First-principles data

1. LuS₂ (P2₁/c, #14): r²SCANh calculated minimum direct band gap 2.144 eV
2. GaAl4N5 (I-4): DD-r²SCANH calculated minimum direct band gap 5.748 eV
3. PtSn₂TiS₈ (Cm, #8), on the lattice of TiSn2PtSe8: HSE06 calculated minimum direct band gap 0.800 eV
4. Rb3TaTe4 (I-43m), +1.2% biaxial strain in the (001) plane: LDA calculated minimum direct band gap 1.294 eV
5. ordered Hf₀.₇₅Zr₀.₂₅O₂ (Amm2, #38): r²SCAN+D3(BJ)-ATM calculated minimum direct band gap 5.057 eV
6. InGaPSb (P-4m2): HSE06 calculated minimum direct band gap 0.437 eV
7. Ba4As2O (I4mm): GW (G0W0@r²SCAN) calculated minimum direct band gap 1.361 eV
8. Ga₅InAsSb₅ (P3m1, #156): r²SCAN0 calculated minimum direct band gap 1.359 eV
9. InSeCl₇ (P1, #1), at 1 GPa: HSE06+D3 calculated minimum direct band gap 4.257 eV
10. Cs₂UO₄ (cesium uranate) (Cmmm, #65), +3% uniaxial strain along [100], other dimensions held: HSE06 calculated minimum direct band gap 4.013 eV, total energy per atom referenced to zero strain 2.582 meV/atom, uniaxial stress σ (positive in tension) 0.989 GPa
11. KMnSb (P4/nmm): evGW@r²SCAN calculated minimum direct band gap 1.708 eV
12. antifluorite lithium selenide: r2SCAN calculated minimum direct band gap 4.022 eV
13. TlY₂CsTe₄ (P-6m2, #187), +1.2% biaxial strain in the (0001) plane: HSE12 calculated minimum direct band gap 2.835 eV
14. Al₅InP₂As₄ (P3m1, #156), at 0.5 GPa: MS1 calculated minimum direct band gap 1.680 eV
15. C₆FI₂N₃O₆ (C2, #5), at 0.5 GPa: HISS calculated minimum direct band gap 3.445 eV
16. SrB₂S₄ (R-3, #148): WC calculated minimum direct band gap 2.938 eV
17. ZnSe (zinc selenide) (P4₂/mnm, #136), +1.5% biaxial strain in the (100) plane: HLE17 calculated minimum direct band gap 2.158 eV; vs expt.: unstrained ZnSe (F-43m): band gap 2.7 eV (bulk)
18. Ti₄Bi₂NaLiO₁₂ (Amm2, #38): mBEEF calculated minimum direct band gap 3.073 eV
19. SnMgS2 (I-42d): MN15 calculated minimum direct band gap 3.069 eV
20. MgBa₂Se₂F₂ (P-4m2, #115), on the lattice of Ba2CdSe2F2: r2SCAN calculated minimum direct band gap 3.115 eV
21. C₂H₈ClNOSi (P-1, #2): HSE06+D3(BJ) calculated minimum direct band gap 6.760 eV
22. Hf3S5Se (Cm), +1.5% shear strain between [010] and [100]: HSE06+D3 calculated minimum direct band gap 1.904 eV, hole effective mass mh* harmonically averaged over directions 0.343 m0, total energy per atom referenced to zero strain 0.300 meV/atom, τ 0.268 GPa; vs expt.: unstrained Hf3S5Se (alloy, P-3m1): band gap 1.73 eV (300 K, optical absorption edge)
23. Zn₃Cd₃SeTe₅ (P3m1, #156): r²SCAN+rVV10 calculated minimum direct band gap 0.715 eV
24. Si₂HCl₅ (P2₁/c, #14), +2.4% uniaxial strain along [001]: MS-PBEl calculated minimum direct band gap 5.520 eV